[DFT (r2SCAN)] PrCoGe3 (I4mm): r2SCAN plasma frequency = 3.52 eV, r2SCAN square-wire resistivity ρ (w = 8 nm, T = 300 K) = 48.4 micro-ohm cm, ρph(77 K) from Ziman's resistivity formula = 4.46 micro-ohm cm, Drude relaxation time at 300 K (r2SCAN) = 13.8 fs, phonon-limited temperature coefficient of resistivity α (r2SCAN, 300 K) = 0.363 % per K, ρ_max/ρ_min over crystal directions in r2SCAN = 1.05
[r²SCAN+rVV10] ZrSnSe4 (P-3m1): bulk modulus B = 34 GPa
[r²SCAN+rVV10] NaCoAs (P4/nmm) (remark: the magnetic order is undecided): net spin moment = 0.00 μ_B/atom
[r²SCAN, for the best-conducting or the mean polarisation] Sc3MgRu2 (P4/mmm) (remark: above a zero of ε1 at 2.36 eV that is too damped to count): lowest plasmon resonance energy (max-conductivity or avg. polarization) = 11.73 eV
[hybrid DFT (HSE06)] K2AgP (Cmcm): cell volume per atom = 28.7 Å³/atom; vs experimental value: volume 28.14 Å³/atom (diffraction)
[HSE06, on the structure from r²SCAN+U] Li4Mn2Ti3V3O16 (P1): high-frequency dielectric constant = 4.55
[DFT (r2SCAN)] CaMnO3 (calcium manganite) (Pnma): bulk modulus B = 199 GPa; vs experimental value: bulk modulus 195 GPa (orthorhombic perovskite, 300 K, synchrotron powder XRD in diamond anvil cell)
[DFT (PBEsol)] LuFe4P2 (P42/mnm): cell volume per atom = 11.9 Å³/atom
[DFT (r2SCAN)] SrY2O4 (Pnma): calculated smallest valence-to-conduction band separation at the same k-point = 4.29 eV; vs experimental value: band gap 6.1 eV (vacuum-ultraviolet reflectance)
[PBE0] CaTiSiO5 (C2/c): cell volume per atom = 11.5 Å³/atom; vs experimental value: volume 11.45 Å³/atom (diffraction)
[r²SCAN+rVV10] Cd2ZnS3 (Cc), (22-1)-oriented surface: surface energy = 0.76 J/m²
[the bands' velocities (r²SCAN, with PBEsol's spin-orbit correction)] RbAu3In4 (P4/mmm): ωp (r2SCAN + SOC correction, if any) = 4.96 eV
[DFT (r2SCAN)] Ti3Nb3Sn2 (R32), (0001) surface: surface energy = 1.86 J/m²
[r²SCAN+rVV10] Sc4AsTe3 (P-3m1): G = 47 GPa, Young's modulus of elasticity = 117 GPa
[DFT (r2SCAN)] Ag2ZnSiS4 (I-4): E_form = -0.61 eV atom⁻¹
[r²SCAN+U] Au2V2O7 (P-1): E_form = -1.45 eV atom⁻¹
[r²SCAN+U] Ca2CrNbO6 (P21/c): net spin moment = 0.00 μ_B/atom
[DFT (r2SCAN)] Fe5Ni4 (I4/mmm): cell volume per atom = 11.3 Å³/atom
[Boltzmann equation in the hybrid HSE06] ordered CdTe0.8S0.2 (I-4), temperature: 300: Tr(κph)/3 at 300 K at the HSE06 level = 4.8 W/m·K, HSE06-BTE phonon thermal conductivity at 300 K, minimised over all directions = 4.45 W/m·K, lattice thermal conductivity anisotropy ratio κ_max/κ_min at 300 K (BTE, HSE06) = 1.14, average phonon linewidth-to-frequency ratio at 300 K from the Boltzmann transport equation with HSE06 = 1.94 %, HSE06 BTE fraction of phonon thermal conductivity arising from intermode tunneling at 300 K = 2.00 %
[DFT (r2SCAN)] CaY2O4 (Fd-3m): r2SCAN-BTE phonon thermal conductivity at 300 K, maximised over all directions = 16.72 W/m·K, r2SCAN gain in phonon thermal conductivity at 300 K with all elements monoisotopic = 0.22 %
[DFT (r2SCAN)] Cu3Zn (P-6m2): calculated Eg = 0.00 eV
[crystal optics for second-harmonic generation (r²SCAN's bands, shifted to HSE06's gap)] Ba3TiNb4O15 (Pc), wavelength: 1064: walk-off angle ρ for the best phase-matched direction at 1064 nm = 2.2 °, Δn at 1064 nm = 0.087, minimum phase-matchable second-harmonic wavelength λSH = 445 nm
[DFT (r2SCAN)] Al2GeO4 (Ama2): net spin moment = 0.00 μ_B/atom
[hybrid DFT (HSE06)] Mg2HgZnS4 (I-42m) (remark: with a line 97% as strong at 258 cm⁻¹): strongest IR-active phonon frequency from the HSE06 hybrid functional = 345 cm^-1
[r²SCAN+rVV10] Ba2GeAs2 (P21/c): calculated Eg = 0.68 eV
[strained cells' stresses (r²SCAN+rVV10)] PbSiO3 (lead metasilicate) (R-3): P-wave modulus M as provided to AMSET = 102 GPa
[DFT (r2SCAN)] Ga2SiSe (I-42d): G = 38 GPa, Young's modulus of elasticity = 95 GPa
[r²SCAN+rVV10] Y2Ge (Pnma): cell volume per atom = 25.7 Å³/atom
[Boltzmann equation in r²SCAN+rVV10] MgIn2GeN4 (Pmn21), temperature: 300: average κL at 300 K (BTE, r2SCAN) = 45.97 W/m·K, κ_lat along the lowest-conductivity axis (T = 300 K, BTE, r²SCAN) = 43.07 W/m·K, κph anisotropy ratio (max/min, 300 K, r2SCAN-BTE) = 1.17, r2SCAN+vdW average phonon linewidth-to-frequency ratio at 300 K = 0.4 %, fractional contribution of intermode tunnelling to κph at T = 300 K from the phonon Boltzmann equation in r2SCAN = 0.25 %
[r²SCAN+rVV10] Hg2SiTe4 (I-4): cell volume per atom = 32.0 Å³/atom
[DFT (r2SCAN)] Pr2O2Te (praseodymium oxytelluride) (I4/mmm), gap: HSE06, wavelength: 589, thickness: 500 (remark: 4f levels left out): calculated Kane energy at the minimum direct band gap = 3.87 eV
[DFT (r2SCAN)] K2NiF4-type Ba2ZrO4: r2SCAN-calculated ε_inf = 4.15